DFT results

Calculations on double perovskite Sr2ZnWO6 (P21/c) with r2SCAN meta-GGA yield a mean Bader effective charge QB of Sr of 1.64 e, a mean Bader effective charge QB of Zn of 1.41 e, a mean Bader effective charge QB of W of 3.11 e and a mean Bader effective charge QB of O of -1.30 e. Calculations on La12Ir6In (Im-3) with r2SCAN meta-GGA yield an orbital-resolved DOS at EF for La 5d (eV⁻¹ per La atom) of 0.67, an orbital-resolved DOS at EF for La 4f (eV⁻¹ per La atom) of 0.080, an orbital-resolved DOS at EF for Ir 5d (eV⁻¹ per Ir atom) of 0.32, an orbital-resolved DOS at EF for In 5s (eV⁻¹ per In atom) of 0.004 and an orbital-resolved DOS at EF for In 5p (eV⁻¹ per In atom) of 1.60. With r2SCAN meta-GGA, we obtain for ScPd4CuGa2 (P4/mmm) a theoretical bandgap energy of 0.0 eV. In the lab, V6C5 (P3112) shows a volume of 9.79 Å³/atom (diffraction). Calculations on monoclinic V6C5 (C2/m) with r2SCAN meta-GGA yield an average volume per atom of 10 A^3/atom. With r2SCAN+rVV10, we obtain for rock-salt KCl (Fm-3m) a mean Bader effective charge QB of K of 0.85 e and a mean Bader effective charge QB of Cl of -0.85 e. Calculations on HfRhGe2 (Pbam) with r2SCAN meta-GGA yield a formation energy of -0.7 eV per atom. With r2SCAN+SOC, we obtain for LiSb3O8 (P21/c) a VB spin splitting of 0.00 meV, a spin-splitting coefficient αVB of 0.00 eV Å, a CB spin splitting of 0.00 meV and a spin-splitting coefficient α for conduction electrons of 0.00 eV Å. With r2SCAN meta-GGA, we obtain for Sr2MgNi16 (R3m) a mean Bader effective charge QB of Sr of 1.30 e, a mean Bader effective charge QB of Mg of 1.59 e and a mean Bader effective charge QB of Ni of -0.26 e. Calculations on AgMg5Se6 (C2/m) with r2SCAN meta-GGA yield a mean Bader effective charge QB of Ag of 0.47 e, a mean Bader effective charge QB of Mg of 1.68 e and a mean Bader effective charge QB of Se of -1.48 e. Calculations on Ba2Pt4GaGe3 (P-4m2) with r2SCAN meta-GGA yield an average volume per atom of 21 A^3/atom. With r2SCAN meta-GGA, we obtain for Zr2VFe5B2 (P4/mbm) a shortest Fe–B distance of 2.13 Å, a shortest V–Fe distance of 2.52 Å and a shortest Zr–B distance of 2.57 Å. With HSE06 hybrid DFT, we obtain for RbNi(CO3)2 (C2/c) a theoretical bandgap energy of 0.0 eV. With r2SCAN meta-GGA, we obtain for Sc2AgAl8 (P4/mmm) a wavelength of the dip in reflectivity of 670 nm and a reflectance at the dip of 53 %. Calculations on NiAl2Se4 (R-3m) with r2SCAN+rVV10 yield a mean Ni Bader volume of 11.5 Å³, a mean Al Bader volume of 6.5 Å³ and a mean Se Bader volume of 33.2 Å³. With r2SCAN meta-GGA, we obtain for Rh2IrZn (Cm) a DOS at the Fermi level of 0.97 per eV per atom. With r2SCAN+U, we obtain for Sr2CoF6 (P21/c) a bulk/shear modulus ratio of 1.97, a longitudinal speed of sound of 4.10 km s⁻¹, a vt of 2.26 km s⁻¹, an average speed of sound of 2.52 km s⁻¹, a θD of 306 K and an amorphous limit of the lattice thermal conductivity of 0.80 W/(m·K).